Crystal & Space group & Case & Method & Remark & Result & experimental value \\
\hline
(110)-oriented antifluorite Na$_{2}$Te surface & - & thickness t = 10.4 Å & revPBE+D3(BJ) & - & electron affinity (EA) 2.35 eV & - \\
Ta$_{2}$VC$_{3}$ & I4/mmm, #139 & - & PET-OMat-S (machine-learned potential) & - & heat of formation -0.56 eV per atom & - \\
ZrRuO$_{4}$ & Cmmm, #65 & Nb substitutional on Ru (NbRu), on 1 of 4 sublattice sites & DFT-PBE & - & unit cell dimension a 6.721 Å; unit-cell edge length b 6.793 Å; unit-cell edge length c 3.199 Å; average distance from the dopant site to its 6 nearest neighbors 2.004 Å; relative change in volume per atom 1.395 % & - \\
ReW$_{3}$S$_{4}$Se$_{4}$ & R3m, #160 & - & PBE+D3(BJ) & doubtful & density of states within about 0.4 eV of the Fermi energy 0.292 states/eV per atom & - \\
ordered W$_{0.4}$Mo$_{0.6}$ & C2/m, #12 & - & DFT-PBEsol & - & density of states within about 0.2 eV of the Fermi energy 0.543 states/eV per atom & - \\
RuNiGe2 & P21 & (001) surface, 14.2 Å film & DFT-PBE & - & electron work function 4.34 eV & - \\
ZrV$_{2}$Si$_{6}$ & C222, #21 & - & DFT-PBE & - & density of states within about 0.4 eV of the Fermi energy 0.367 states/eV per atom & - \\
ordered Sn$_{0.5}$Ge$_{0.5}$ & F$\bar{4}$3m, #216 & P substitutional on Ge (PGe), P doping level: 6.25% & DFT-PBEsol & - & unit cell dimension a 6.115 Å; average distance from the dopant site to its 4 nearest neighbors 2.626 Å; relative change in volume per atom 0.272 % & - \\
TaSi$_{3}$C$_{4}$ & Cm, #8 & neutral Si-site vacancy (VSi) (site 3 of 3), 24-atom supercell, elemental reference states & PET-OMAD-S (machine-learned potential) & doubtful: a label or description may not fit the structure that was computed & E$_{f}$ 1.39 eV & - \\
Ag & R$\bar{3}$m, #166 & substitutional Au dopant (AuAg) (site 1 of 2), Au doping level: 16.7% & SCAN & - & density of states within about 0.4 eV of the Fermi energy 0.261 states/eV per atom & - \\
3R-WS2 & R3m & sheet, 1 layer & DFT (LDA) & - & VBM depth below vacuum 5.94 eV & WS2 (R3m): ionisation energy = 5.74 eV (film, 1 layer) \\
(100)-oriented RuCoNiCu surface & I$\bar{4}$m2, #119 & thickness t = 5.3 Å & DFT-r2SCAN & - & density of states within about 0.2 eV of the Fermi energy 1.636 states/eV per atom & - \\
(10$\bar{1}$0)-oriented LiAuF$_{6}$ surface & R$\bar{3}$, #148 & thickness t = 4.3 Å & DFT-PBEsol & - & VBM depth below vacuum 7.89 eV & - \\
ordered SnS$_{1.5}$Se$_{0.5}$ & P3m1, #156 & P substitutional on S (PS) (site 3 of 3), on 1 of 12 sublattice sites & PBE+D3(BJ) & - & unit cell dimension a 3.747 Å; unit-cell edge length c 11.15 Å; average distance from the dopant site to its 3 nearest neighbors 2.604 Å; relative change in volume per atom -2.815 % & - \\
In$_{2}$GaSe$_{4}$ & P3m1, #156 & atomically thin sheet, layer count 1 & rVV10 & doubtful: it includes the strain energy of another functional's geometry & heat of formation -0.39 eV per atom & - \\
CdI2-type MgI$_{2}$ & - & atomically thin sheet, N = 2 layers & PW91 & - & m$_{h}$* (harmonic average over directions) 0.698 m0 & - \\